{"formula": "ZrSe3", "sg": "P21/m", "xc": "hybrid DFT (HSE06)", "computed direct gap E_g^dir [eV]": 1.36}
{"formula": "molybdenum sesquisulfide", "sg": "P2₁/m", "xc": "AM05", "volume [Å3/atom]": 15.9, "observed": "volume 16.48 Å³/atom (diffraction)"}
{"formula": "osmium sesquisilicide", "sg": "Pbcn", "xc": "DFT (LDA)", "lattice parameter a [angstrom]": 11.078, "cell parameter along the b axis [angstrom]": 8.917, "c-axis lattice parameter [angstrom]": 5.548, "observed": "a = 11.094, b = 8.927, c = 5.551 Å (diffraction, on the paper's own axes)"}
{"formula": "tetragonal cesium superoxide", "sg": "I4/mmm", "xc": "hybrid DFT (HSE06)", "computed direct gap E_g^dir [eV]": 2.50}
{"formula": "A15 SnV₃", "sg": "Pm-3n", "xc": "revPBE+D3", "volume [Å3/atom]": 14.4, "observed": "volume 15.35 Å³/atom (diffraction)"}
{"formula": "tetragonal SrC2", "sg": "I4/mmm", "xc": "vdW-DF2", "lattice parameter a [angstrom]": 4.178, "c-axis lattice parameter [angstrom]": 6.862, "observed": "a = 4.11, c = 6.68 Å (tetragonal)"}
{"formula": "rutile tin dioxide", "xc": "DFT (r2SCAN)", "atomization energy per atom [eV/atom]": 4.81, "observed": "cohesive energy 4.7372 eV per atom (tetragonal, 0 K)"}
{"formula": "lanthanum orthoferrite (LaFeO₃)", "xc": "RPBE", "remark": "in its own antiferromagnetic order", "net magnetic moment μ [μB/atom]": 0.00, "observed": "saturation moment per atom 0.0088 μB (orthorhombic perovskite, single crystal, in a saturating field, weak ferromagnetic moment of canted antiferromagnet)"}
{"formula": "O₆RbScSe₂", "sg": "P6₃mc", "xc": "revTPSS", "computed direct gap E_g^dir [eV]": 4.46, "observed": "optical gap 4.9 eV (298 K, UV-vis diffuse reflectance)"}
{"formula": "tetragonal barium peroxide", "sg": "I4/mmm", "xc": "DFT (r2SCAN)", "lattice parameter a [angstrom]": 3.810, "c-axis lattice parameter [angstrom]": 6.858, "observed": "a = 3.807, c = 6.83 Å"}
{"formula": "BaFe12O19", "sg": "P63/mmc", "xc": "DFT-PBE", "lattice parameter a [angstrom]": 5.874, "c-axis lattice parameter [angstrom]": 23.253, "observed": "a = 5.888, c = 23.189 Å (M-type)"}
{"formula": "BaLa2In2S7", "sg": "Pbam", "xc": "hybrid DFT (HSE06)", "lattice parameter a [angstrom]": 11.665, "cell parameter along the b axis [angstrom]": 12.478, "c-axis lattice parameter [angstrom]": 4.070}
{"formula": "β-iron selenide", "sg": "P4/nmm", "xc": "r²SCAN+D4", "remark": "in its own antiferromagnetic order", "net magnetic moment μ [μB/atom]": 0.00}
{"formula": "LiOH", "sg": "P4/nmm", "xc": "r²SCAN+D3", "computed bandgap energy [eV]": 5.04}
{"formula": "D024 Pd₃Zr", "xc": "optB86b-vdW", "volume [Å3/atom]": 16.0, "observed": "volume 15.74 Å³/atom (diffraction)"}
{"formula": "brucite magnesium hydroxide", "xc": "DFT-PBE", "remark": "without LO-TO splitting", "ω_max(Γ) [1/cm]": 3734, "observed": "highest zone-centre phonon 3697 cm⁻¹ (brucite, powder, FTIR)"}
{"formula": "defect chalcopyrite mercury indium selenide", "case": "r2SCAN+rVV10 optimized structure", "xc": "TASK", "computed direct gap E_g^dir [eV]": 1.69, "observed": "band gap 1.45 eV"}
{"formula": "gallium tribromide", "sg": "P2₁/c", "xc": "r²SCAN+D3", "computed direct gap E_g^dir [eV]": 3.78}
{"formula": "monoclinic potassium chlorate", "sg": "P2₁/m", "xc": "hybrid DFT (HSE06)", "E_f [eV/atom]": -0.69, "observed": "formation enthalpy -397.73 kJ/mol (298.15 K)"}
{"formula": "brownmillerite Co₂O₅Sr₂", "sg": "Ima2", "xc": "hybrid DFT (HSE06)", "G_iso [GPa]": 51.7, "aggregate Young's modulus [GPa]": 133, "ν_iso": 0.287, "elastic modulus C11 [GPa]": 152, "elastic modulus C12 [GPa]": 82.1, "elastic modulus C13 [GPa]": 67.2}
{"formula": "AlB2-type vanadium diboride", "sg": "P6/mmm", "xc": "SCAN", "volume [Å3/atom]": 7.7, "observed": "volume 7.93 Å³/atom (295 K, diffraction)"}
{"formula": "CrO₂Pd", "sg": "R-3m", "xc": "r²SCAN+rVV10", "remark": "in its own antiferromagnetic order", "net magnetic moment μ [μB/atom]": 0.00}
{"formula": "Bi2CdS4", "sg": "C2/m", "xc": "DFT-PBE", "lattice parameter a [angstrom]": 13.311, "cell parameter along the b axis [angstrom]": 4.028, "c-axis lattice parameter [angstrom]": 14.952, "lattice parameter β [°]": 116.02, "observed": "a = 13.12, b = 3.986, c = 14.623 Å (single crystal, 296.2 K, single-crystal X-ray diffraction, on the paper's own axes)"}
{"formula": "Bi4GeTe7", "sg": "P-3m1", "xc": "revPBE", "remark": "it relaxed far from the starting structure", "volume [Å3/atom]": 44.8}
{"formula": "hcp cadmium", "xc": "AM05", "volume [Å3/atom]": 21.1, "observed": "volume 21.59 Å³/atom (diffraction)"}
{"formula": "C15 ZrV2", "sg": "Fd-3m", "xc": "r²SCAN+D3", "remark": "in its own antiferromagnetic order", "net magnetic moment μ [μB/atom]": 0.00}
{"formula": "crednerite CuMnO₂", "xc": "r²SCAN+D3", "E_f [eV/atom]": -1.51}
{"formula": "CsHoTe₃Zn", "sg": "Cmcm", "xc": "r²SCAN0", "remark": "4f levels left out", "computed direct gap E_g^dir [eV]": 3.04, "observed": "band gap 2.12 eV (orthorhombic, approximate)"}
{"formula": "bcc potassium", "xc": "hybrid DFT (HSE06)", "bulk modulus B [GPa]": 4, "observed": "bulk modulus 3.2 GPa (isothermal)"}
{"formula": "Cu₂S₄SnTl₂", "sg": "Ibam", "xc": "PBE+D3", "remark": "D3 may have made this false", "lattice parameter a [angstrom]": 5.320, "cell parameter along the b axis [angstrom]": 11.609, "c-axis lattice parameter [angstrom]": 13.784, "observed": "a = 5.379, b = 11.268, c = 13.413 Å (175 K, diffraction, on the paper's own axes)"}
{"formula": "body-centered cubic silver phosphate", "xc": "B3LYP", "lattice parameter a [angstrom]": 6.140, "observed": "a = 6.01 Å (H2_1, diffraction)"}
{"formula": "Co₃S₂Sn₂", "sg": "R-3m", "xc": "LAK", "Co spin moment [μB]": 1.58, "observed": "ordered moment 0.3 μB (rhombohedral shandite, for Co, earlier transport measurements as cited)"}